DFT results

Q: What does LDA give for Al6PAs2Sb3 [P3m1] (+2.25% biaxial strain in the (0001) plane, other dimensions held)?
A: The orientationally averaged effective hole mass (harmonic average) is 0.240 m₀, the elastic strain energy is 12.05 meV/atom and the average in-plane stress (tensile positive) is 3.244 GPa.

Q: What does r2SCAN give for Fe3Mn2Pt3 [Pmm2] (remark: doubtful: it includes the strain energy of another functional's geometry)?
A: The enthalpy of formation is -0.08 eV atom⁻¹.

Task: estimate the LAK result for C6Si5Sn [P3m1].
Answer: me* 0.44 m₀

Task: estimate the PBE+D3(BJ) result for NbSSe [P63mc].
Answer: enthalpy of formation -1.01 eV atom⁻¹

Q: What does PBE give for Cu3InO7Sr2 [Pmmm] (+1% [001] uniaxial strain)?
A: The maximum first-shell In–neighbour separation r_max is 2.360 Å and the mean strain normal to the load axis is -0.203 %.

Task: estimate the PBEsol result for Ba3BiNa3P2 [P-6] ([0001], [11-20] shear strain component = +3.6%).
Answer: orientationally averaged effective hole mass (harmonic average) 0.226 m₀, elastic strain energy 2.971 meV/atom and shear stress 0.871 GPa

Q: What does PBE+D3(BJ) give for a sheet of MgBr2?
A: The conduction band minimum below the vacuum level is 2.65 eV.

Q: What does PBEsol give for Al2AsP [R3m]?
A: The wavenumber of the lowest-lying optical phonon at the Brillouin zone centre (negative if imaginary) is 85.15 cm⁻¹, the average high-frequency dielectric constant is 8.905, the long-wavelength refractive index n∞ averaged over polarisation directions is 2.984 and the optical anisotropy Δn (ne − no) is -0.002.

Q: What does r2SCAN give for Co3Ru [P-6m2]?
A: The total magnetic moment per atom is 1.50 μ_B/atom.

Q: What does PBE give for Be3O4Sr [P-62c]?
A: The total (electronic + ionic) dielectric constant is 9.1.

Task: estimate the GFN1-xTB (tight binding) result for B4N3P [Pmm2].
Answer: incompressibility 293 GPa

Task: estimate the PBEsol result for O8TiVW2 [Cmm2].
Answer: average volume per atom 10.6 Å3/atom

Task: estimate the rev-vdW-DF2 result for h-BN (remark: doubtful).
Answer: orientationally averaged effective hole mass (harmonic average) 0.966 m₀

Task: estimate the MACE-MPA-0+D3(BJ) (machine-learned potential) result for Au3CsSe2 [P-3m1] (remark: doubtful: it relaxed to a cell whose proportions differ from the given one's by over 8%).
Answer: wavenumber of the lowest-lying optical phonon at the Brillouin zone centre (negative if imaginary) 34.95 cm⁻¹

Task: estimate the PBE result for Pb2SeTe [P4/mmm] (under uniaxial strain of +1.5% in the [110] direction, other dimensions fixed) (remark: doubtful: the gap is so narrow that the bands may be inverted).
Answer: orientationally averaged effective hole mass (harmonic average) 0.121 m₀

Q: What does PET-OMAD-S (machine-learned potential) give for Ag3Cu3Sn2 [Pmm2]?
A: The wavenumber of the lowest-lying optical phonon at the Brillouin zone centre (negative if imaginary) is 52.82 cm⁻¹.

Q: What does PET-OMAD-S (machine-learned potential) give for Al2GaIn2N5 [R3m]?
A: The average volume per atom is 12.6 Å3/atom.

Experiment gives unstrained AsMnNa (tetragonal Cu2Sb-type, P4/nmm) an ordered moment of 4 μB (powder, for Mn, neutron diffraction).
Q: What does TASK give for AsMnNa [P4/nmm] (under biaxial strain of -2.4% in the (110) plane)?
A: The orientationally averaged effective hole mass (harmonic average) is 0.466 m₀ and the maximum site-projected spin moment is 3.980 μ_B.

Q: What does PET-MAD-S 1.6 (machine-learned potential) give for GePb2Sn [R3m]?
A: The Voigt–Reuss–Hill shear modulus is 15.71 GPa, the Young's modulus (Voigt–Reuss–Hill average) is 41.75 GPa, the elastic stiffness constant C11 is 63.97 GPa, the elastic stiffness constant C12 is 29.99 GPa, the elastic stiffness constant C13 is 26.76 GPa and the elastic stiffness constant C33 is 70.31 GPa.

Q: What does PBEsol give for HgTe8Zn7 [Pm] ((010) biaxial strain, ε∥ = +3%, ε⊥ = 0)?
A: The orientationally averaged effective hole mass (harmonic average) is 0.133 m₀, the elastic strain energy is 16.82 meV/atom and the average in-plane stress (tensile positive) is 3.030 GPa.

Q: What does PBEsol give for B4C4SrZr [P4/m]?
A: The lattice parameter a is 5.350 Å, the lattice constant c is 3.489 Å, the crystal density is 4.491 g/cm³ and the avg. NN distance rNN is 1.751 Å.

Task: estimate the GFN1-xTB (tight binding) result for Nb2S3Se [P3m1].
Answer: average volume per atom 16.5 Å3/atom

Q: What does HSE06 give for Ag4AsI [I4/mmm]?
A: The calculated bandgap energy is 0.00 eV.

Task: estimate the PBE0@PBE result for B3P2Sb [Cc].
Answer: calculated lowest direct band-gap energy E_dir 2.632 eV